First-principles data

AuScO2 (P63/mmc); r2SCAN, averaged at 300 K; ⟨mh*⟩ 0.71 m0
Ba4AuHgSb2 (P4/mmm); PBEsol with the coupling to phonons; electronic specific heat coefficient γ 28.92 mJ/(mol K²)
LiSc(SO4)2 (P-4); DFT (r2SCAN); high-frequency dielectric constant 2.23
RbTlBr2 (Fm-3m); G0W0 from r2SCAN (with r2SCAN's spin-orbit coupling added); calculated minimum direct band gap (G0W0+SOC) 5.39 eV; calculated minimum direct gap minus fundamental gap from G0W0 with spin-orbit coupling 0.36 eV
Au2S (Pbcm), carriers: holes; PBEsol, with the gap widened to HSE06's; optical dielectric constant ε∞ with the gap opened to match HSE06 7.8; ε_static (Eg widened to the HSE06 value) 7.9
PdF2-type MgF2; hybrid DFT (HSE06); calculated energy band gap 9.39 eV; vs measured: MgF2 (P42/mnm): band gap = 12.2 eV
Ti4RhN2 (I4/mmm); DFT (r2SCAN); mean atomic volume 12.2 Å³/atom
LiZrCuP2 (P3m1); DFT-PBE; mass density 4.67 g cm⁻³; decomposition energy ΔEd (compound minus competing phases) 10 meV per atom; atomisation energy per atom 4.50 eV atom⁻¹; electronic density of states at the Fermi level N(EF) 0.11 per eV per atom
AcNiSn (I41md); DFT (r2SCAN); calculated energy band gap 0.00 eV
CsSb4O6Cl (P6/mmm); r2SCAN+rVV10; mean atomic volume 22.6 Å³/atom
BaN2 (C2/c), species: N2; r2SCAN+rVV10; ΔE for N2 release 1.72 eV per molecule; first-step weight loss due to N2 release 12.7 %
LaCd2SbO6 (R3); hybrid DFT (HSE06); calculated energy band gap 3.45 eV
La2SbH3 (P-3m1); DFT (r2SCAN); net magnetic moment μ 0.00 Bohr magnetons per atom
CsPt2Se3 (R-3m); r2SCAN+rVV10; calculated energy band gap 1.19 eV
MgH2 (I41/amd); DFT (r2SCAN); net magnetic moment μ 0.00 Bohr magnetons per atom
KSb (P42); r2SCAN+rVV10; formation enthalpy -0.48 eV atom⁻¹; vs measured: KSb (P21/c): formation enthalpy = -83 kJ/mol (298 K, thermochemical tables)
Ca2CoH4 (I4/mmm); DFT (r2SCAN); formation enthalpy -0.46 eV atom⁻¹
PbGeClF3 (P3m1); r2SCAN+rVV10; calculated energy band gap 3.04 eV
Zr6N (P-31m); DFT (r2SCAN); mass density 6.43 g cm⁻³; decomposition energy ΔEd (compound minus competing phases) 18 meV per atom; atomisation energy per atom 6.14 eV atom⁻¹; electronic density of states at the Fermi level N(EF) 0.84 per eV per atom
LiMg4Sb3 (R-3m); hybrid DFT (HSE06); calculated energy band gap 0.83 eV
clinopyroxene CaZnGe2O6 (C2/c); DFT (r2SCAN); mean atomic volume 11.9 Å³/atom; vs measured: volume = 12.01 Å³/atom (298 K, diffraction)
LiMgCdIn (R-3m); DFT (r2SCAN); solar absorptance of a flat surface 22 %; −ε1/ε2 at 250 nm 3.87; reflectivity at 250 nm 83 %; T_vis (daylight, 10 nm thick film) 13 %; reflectance contrast between polarisations at 250 nm 7 points; ratio of the two largest principal plasma energies (smaller/larger) 0.75
Ruddlesden–Popper Sr3Ti2O7 (I4/mmm), gap: G0W0; the Bethe-Salpeter equation (on r2SCAN's bands); Eb^BSE (lowest singlet exciton) 0.330 eV; energy separation from S1 to the first bright excitonic state 3 meV; offset above S1 of the lowest singlet exciton that is not optically dark 3 meV; total oscillator strength per unit volume of the lowest-energy bright exciton 0.34 per nm³; first bright exciton's oscillator strength in its most strongly absorbed polarisation 0.5 per nm³; exciton singlet–triplet splitting 11.0 meV
NaMnBi (Cmcm); r2SCAN+rVV10; highest magnetic moment on any atom 4.25 μ_B; magnetisation μ0M 0.00 T; energy of the lowest non-ferromagnetic order relative to the ferromagnetic state -274 meV per magnetic atom; vs measured: NaMnBi (P4/nmm): ordered moment = 4.5 μB (powder, for Mn, 16 K, neutron diffraction)
Hf2Nb5Ag (P4/mmm); DFT (r2SCAN); net magnetic moment μ 0.00 Bohr magnetons per atom
RbBr2Cl (Pmc21); r2SCAN+rVV10 with independent particles and HSE06's gap, at long wavelengths; long-wavelength birefringence in the independent-particle approximation 0.763; independent-particle refractive index in the long-wavelength limit 2.08
Cs2Se3S2 (Cm); hybrid DFT (HSE06); calculated minimum vertical gap between the valence and conduction bands 2.01 eV
Cd(OH)Cl (P3m1); the Bethe-Salpeter equation (on r2SCAN's bands); Eb^BSE (lowest singlet exciton) 0.425 eV; exciton singlet–triplet splitting 42.9 meV
Mg2Au2Al (I4mm); DFT (r2SCAN); net magnetic moment μ 0.00 Bohr magnetons per atom
Cs2Mo3S3 (P-6m2); r2SCAN+rVV10; mass density 5.38 g cm⁻³; decomposition energy ΔEd (compound minus competing phases) 74 meV per atom; atomisation energy per atom 4.49 eV atom⁻¹; electronic density of states at the Fermi level N(EF) 0.39 per eV per atom
ZnPd2AuO6 (Cmmm); DFT (r2SCAN); net magnetic moment μ 0.00 Bohr magnetons per atom
Sr2HfZrO6 (P21/c); hybrid DFT (HSE06); mean atomic volume 13.7 Å³/atom